Simulation summary

formula; symmetry; system; measured; method; remark; top zone-centre optical mode [cm⁻¹]
InTe; P-6m2, #187; biaxial ε_∥ = +1.5%, (0001) plane; -; PBE+D4; without LO-TO splitting; 197
2H-Si0.5Ge0.5; -; +2.4% strain along the [11-20] axis, no transverse cell relaxation; Si0.5Ge0.5 (diamond-type random alloy, Fd-3m): highest zone-centre phonon 490 cm⁻¹ (film, 300 K, Raman scattering); PBEsol; without LO-TO splitting; 400
1T-NbSe2; -; -; -; GFN1-xTB (tight binding); without LO-TO splitting; 276
SrNa2SiS4; I-42m, #121; -; -; PET-MAD-S 1.6 (machine-learned potential); without LO-TO splitting; 499
GeBi2Te4; I-4m2; -; GeBi2Te4 (R-3m): highest zone-centre phonon 152 cm⁻¹ (single crystal, 300 K, Raman scattering); PBE; without LO-TO splitting; 97
SnSrCs2Cl6; P4/mmm, #123; -; -; PET-OMAD-S (machine-learned potential); without LO-TO splitting; 255
Zr3Sr2BaO9; P4/mmm, #123; -; -; rigid-ion Morse (force field); without LO-TO splitting; 879
La2InFeO6; R-3; -; -; MACE-MPA-0 (machine-learned potential); without LO-TO splitting; 549
ordered W0.5Mo0.5O3; P4mm, #99; -; -; vdW-DF-cx; without LO-TO splitting; 1009
Ni2GeO4F2; Pnma; -; -; CHGNet 0.3.0 (machine-learned potential); without LO-TO splitting; 605
MoTiN2; P6_3/mmc, #194; biaxial ε_∥ = -1%, (0001) plane; -; PET-OMat-S (machine-learned potential); without LO-TO splitting; 618
NaLaPb2O6; P4/mmm; -; -; MACE-MPA-0 (machine-learned potential); without LO-TO splitting; 600